crystal, space group, system, functional, remark, result, observed
orthorhombic Mg2Ag3In(010) surface, "Cmmm, #65", 20.8 Å film, HSE06, -, WF 4.29 eV, -
rhombohedral LiNbO3, "R3c, #161", "Ir(Nb), 1 in 8", SOGGA, -, net spin magnetisation per cell 1.999 Bohr magnetons; maximum site-projected spin moment 1.044 Bohr magnetons, -
Ni6GaAl5, Cmmm, "(010) surface, 12.2 Å film", PBEsol, -, DOS within ~0.2 eV of EF 0.457 states/eV per atom, -
In4GaAl2N7, Cm, "neutral Ga-on-In antisite (site 3 of 4), 28-atom cell, from the pure elements", MS-PBEl, doubtful: it includes the strain energy of another functional's geometry, defect formation energy -1.31 eV, -
monoclinic IrSbP(010) surface, "P2_1/c, #14", 12.3 Å film, TPSS, -, electron affinity χ 4.66 eV, -
hexagonal Hf4GeC2Bi, "P-6m2, #187", -, r2SCAN+SOC, -, calculated band gap Eg 0.00 eV, -
monoclinic Sr3YPd8, "Cm, #8", "neutral V(Pd) (site 3 of 4), 36-atom cell", HSE06, -, DOS within ~0.4 eV of EF 0.345 states/eV per atom, -
rhombohedral Ca2BiI, "R-3m, #166", "neutral V(Bi), 28-atom cell, from the pure elements", PBEsol, doubtful, defect formation energy 3.00 eV, -
Y2HfP3, I4/mmm, "neutral Y vacancy, 30-atom cell", r2SCAN, -, DOS within ~0.4 eV of EF 0.160 states/eV per atom, -
orthorhombic Si2GeSn, "Fmm2, #42", "Co(Si), 1 in 16", r2SCAN, doubtful, substitution energy 1.30 eV, -
cubic YScZnIn(110) surface, "F-43m, #216", 5.0 Å film, PET-OMat-S (machine-learned potential), -, surface energy 0.98 J m-2, -
hexagonal Mn3CdGe2, "P6/mmm, #191", -, r2SCAN, -, cell volume per atom 17.4 Å³ per atom, -
MgSc4Al5, P4/mmm, -, PBEsol, -, DOS within ~0.2 eV of EF 0.573 states/eV per atom, -
MoSi2-type Ti2Pd, I4/mmm, -, r2SCAN, -, unit-cell edge length a 3.101 Å; c-axis lattice parameter 9.939 Å, "a = 3.09, c = 10.054 Å (X-ray powder diffraction)"
orthorhombic In3GaP3Sb, "Amm2, #38", -, r2SCAN, -, ΘD (elastic) 292.5 K, -
tetragonal RhGa3(100) surface, "P4_2/mnm, #136", 9.7 Å film, PBEsol, -, WF 4.42 eV, -
orthorhombic Al2MnWO8, "Cmmm, #65", "neutral Al(W), 48-atom cell", r2SCAN, -, "avg. 1NN radial relaxation around the defect (+ outward, − inward) -0.006 Å; maximum displacement of a host atom from its unrelaxed position 0.066 Å", -
Hf2PbC, P63/mmc, "(11-20) surface, 5.0 Å film", rev-vdW-DF2, -, WF 3.67 eV, -
CoNi2Al2, -, "(10-11) film, about 9 Å thick (on the ordered crystal's own axes), with Si for the outermost Al", HSE12s, -, net spin moment 0.58 Bohr magnetons per atom, -
tetragonal Y2MnAsO8, "I-4m2, #119", -, PET-OMat-S (machine-learned potential), -, cell volume per atom 13.5 Å³ per atom, -
tetragonal Ba4CaAg(110) surface, "P4/mmm, #123", 11.6 Å film, r2SCAN+SOC, -, DOS within ~0.2 eV of EF 1.290 states/eV per atom, -
MgRh4Ge6, I-42m, "(001) surface, 13.6 Å film", rev-vdW-DF2, -, WF 5.05 eV, -
Pt5Au, P4/mmm, -, TM, -, DOS within ~0.2 eV of EF 1.490 states/eV per atom, -
hexagonal Nb2Se3Te, "P-6m2, #187", "neutral Te(Se) (site 1 of 3), 36-atom cell, from the pure elements", vdW-DF-cx, doubtful: it includes the strain energy of another functional's geometry, defect formation energy 0.70 eV, -